Simulation summary

- C$_{3}$NbSi$_{2}$ in No. 156: MACE-MPA-0 (machine-learned potential) formation energy per atom -0.04 eV atom⁻¹
- F$_{3}$In in No. 221: PBE formation energy per atom -2.49 eV atom⁻¹; vs expt.: F3In (R-3c): formation enthalpy = -1189 kJ/mol, or -3.081 eV/atom
- Mn$_{4}$NaO$_{8}$ in No. 12: PBE+U lattice parameter a 10.34 Å, lattice parameter b 5.809 Å, c-axis lattice parameter 6.741 Å, β angle of the conventional unit cell 120.8 deg
- AuLiMgPd in No. 216: PET-OMat-S (machine-learned potential) elastic stiffness c11 79.14 GPa, elastic stiffness c12 84.89 GPa, elastic stiffness c44 43.57 GPa
- tetragonal BaCaW<sub>2</sub>O<sub>8</sub> in I-4: PBEsol (remark: doubtful) m$_{e}$* 2.05 mₑ
- AlKO$_{6}$Ti$_{2}$ in No. 123: PET-OMat-S (machine-learned potential) cell volume per atom 11.5 Å^3/atom
- cubic perovskite GaLaO$_{3}$: HSE06 calculated energy band gap 4.69 eV; vs expt.: GaLaO3 (Pnma): band gap = 4.4 eV
- InAlSeTe in P3m1, +1.6% biaxial strain in the (0001) plane, other dimensions held: LDA m$_{e}$* 0.11 mₑ
- Co$_{3}$Ir in No. 25: PBE electronic DOS in a window of about ±0.2 eV centered on the Fermi energy 1.137 states/eV per atom, ⟨v$_{F}$⟩ 2.688 10⁵ m/s, spin polarization near the Fermi level -6.86 %, largest single-site spin moment (m$_{max}$) 1.753 Bohr magnetons
- MgTe in Fm-3m: PBEsol (remark: without LO-TO splitting) highest Γ-point phonon frequency 158 1/cm; vs expt.: MgTe (phase not stated): zone-centre TO phonon = 235 cm⁻¹ (300 K, Raman spectroscopy)
- BP$_{2}$Sb in No. 115: PBE formation energy per atom 0.16 eV atom⁻¹
- cubic BN: PBE+D3(BJ) m$_{e}$* 0.38 mₑ
- Cd$_{2}$Hg$_{2}$SeTe$_{3}$ in No. 6: Stillinger-Weber (force field) wavenumber of the lowest-lying optical phonon at the Brillouin zone centre (negative if imaginary) 45.07 1/cm
- rock-salt MgSe in Fm-3m: PBE low-frequency dielectric constant 19.3
- AsBaCd$_{2}$P in No. 99: PBEsol (remark: doubtful: the gap is so narrow that the bands may be inverted) m$_{e}$* 0.19 mₑ
- Si$_{2}$TiZr in No. 65, in the NbTiSi$_{2}$ lattice: r²SCAN electronic DOS in a window of about ±0.2 eV centered on the Fermi energy 0.539 states/eV per atom
- CoCu in No. 156, in the RhCo lattice: LDA net spin moment 0.83 Bohr magnetons per atom
- Ge$_{3}$PbSi$_{2}$ in No. 20: LDA (remark: doubtful: it includes the strain energy of another functional's geometry) formation energy per atom 0.16 eV atom⁻¹
- Ruddlesden-Popper O$_{4}$Sr$_{2}$Zr in No. 139, under an applied pressure of 8 GPa: PBEsol lattice parameter a 4.030 Å, c-axis lattice parameter 12.42 Å, theoretical density 5.441 g/cm3, mean NN distance 2.118 Å, minimum distance from O to its nearest neighbors 2.015 Å, distance from O to its farthest first-shell neighbor 2.313 Å
- Ac2ZnHg in Fm-3m: PET-OMat-S (machine-learned potential) (remark: without LO-TO splitting) highest Γ-point phonon frequency 81 1/cm
- LaO$_{6}$Sc$_{2}$Y in No. 123: PBEsol formation energy per atom -3.28 eV atom⁻¹
- HfMgO$_{3}$ in No. 99: PBEsol+U cell volume per atom 13.5 Å^3/atom
- HgPbS$_{2}$ in No. 160: rev-vdW-DF2 theoretical density 6.402 g/cm3, mean NN distance 2.645 Å, lattice parameter a 4.247 Å, c-axis lattice parameter 23.51 Å, Hg-site bond length averaged over the 4 nearest neighbours 2.591 Å
- KLaO$_{6}$Ti$_{2}$ in No. 38, ε_[001] = +1%, uniaxial: PBE lattice parameter a 7.834 Å, lattice parameter b 5.590 Å, c-axis lattice parameter 5.661 Å, theoretical density 4.953 g/cm3, mean NN distance 2.060 Å, minimum distance from Ti to its nearest neighbors 1.886 Å
- GeSi in No. 51, (010) in-plane biaxial strain of -3%: GFN1-xTB (tight binding) wavenumber of the lowest-lying optical phonon at the Brillouin zone centre (negative if imaginary) 76.18 1/cm
- TiSiO4 in Cmmm: GW (G0W0@LDA) calculated E$_{g}$^dir 2.929 eV
- CdZnNb2S7 in C2, +1.5% biaxial strain in the (001) plane: optB88-vdW (remark: doubtful) m$_{e}$* 1.23 mₑ
- AlGaInP$_{3}$ in No. 8, ε_[010] = -1%, uniaxial: GFN1-xTB (tight binding) cell volume per atom 23.0 Å^3/atom
- TaVO5 in Pmn21, +1.6% biaxial strain in the (010) plane, other dimensions held: PET-OMAD-S+D3(BJ) (machine-learned potential) strain energy per atom 8.223 meV atom⁻¹, average in-plane stress (σ$_{xx}$ + σ$_{yy}$)/2 (tensile > 0) 6.199 GPa
- Ge$_{3}$Si$_{7}$ in No. 8, (100) in-plane biaxial strain of -1%: LDA directionally averaged hole effective mass (harmonic mean) 0.172 mₑ
- NbPtSi in F-43m: r²SCAN electronic DOS in a window of about ±0.2 eV centered on the Fermi energy 1.301 states/eV per atom, ⟨v$_{F}$⟩ 2.345 10⁵ m/s
- CoMnOS in No. 8, ε_[010] = -2%, uniaxial: PBE lattice parameter a 5.964 Å, lattice parameter b 3.227 Å, c-axis lattice parameter 5.665 Å, theoretical density 4.960 g/cm3, mean NN distance 2.006 Å, minimum distance from Mn to its nearest neighbors 1.992 Å